Formula  Space group  Case  expt.  Functional  Remark  Result
A15 trichromium silicide  -  -  C44 129 GPa  PBE+D3  -  stiffness matrix element C33 521 GPa; stiffness matrix element C44 154 GPa; stiffness matrix element C66 154 GPa
Mn3Si  Fm-3m  -  ordered moment 0.19 μB (single crystal, for Mn, single-crystal neutron diffraction)  rVV10  -  local spin moment on Mn 1.99 μB
WTe2  Pmn21  -  formation enthalpy -38 kJ/mol (single crystal, 298.15 K, fluorine combustion calorimetry)  BEEF-vdW  -  ΔEf -0.05 eV atom⁻¹
cubic ErPt₂  Fd3̄m, #227  -  volume 18.11 Å³/atom (diffraction)  rVV10  -  mean atomic volume 19.3 Å³/atom
LiCu3TiS4  P-43m  -  -  vdW-DF2  -  mean atomic volume 20.1 Å³/atom
orthorhombic CaZn₂  Imma, #74  -  -  HSE06+D3  -  B0 52 GPa
Y-124 (Y-124)  -  -  -  vdW-DF-cx  -  ΔEf -1.81 eV atom⁻¹
TiFe  Pm-3m  on the r2SCAN structure  formation enthalpy -45 kJ/mol (298 K, solution calorimetry in liquid Al)  RPA  from hcp Ti  ΔEf -0.36 eV atom⁻¹
EuTiO3  Pm-3m  -  C44 116.3 GPa (cubic perovskite, single crystal, 288 K, resonant ultrasound spectroscopy)  PBEsol  -  stiffness matrix element C33 367 GPa; stiffness matrix element C44 94.5 GPa; stiffness matrix element C66 94.5 GPa
cubic Pd₂ZrIn  Fm3̄m, #225  -  a = 6.569 Å (polycrystal, 295 K, powder X-ray diffraction)  revPBE+D3  -  unit-cell edge length a 6.512 Å
monoclinic Li₃NiCoMnO₆  C2, #5  -  -  r2SCAN  -  crystal cohesive energy 4.76 eV atom⁻¹
orthorhombic barium zinc oxysulfide  Cmcm, #63  -  a = 3.962, b = 12.854, c = 6.117 Å (240 K, diffraction, on the paper's own axes)  optB88-vdW  -  unit-cell edge length a 3.954 Å; b 12.956 Å; cell length c 6.123 Å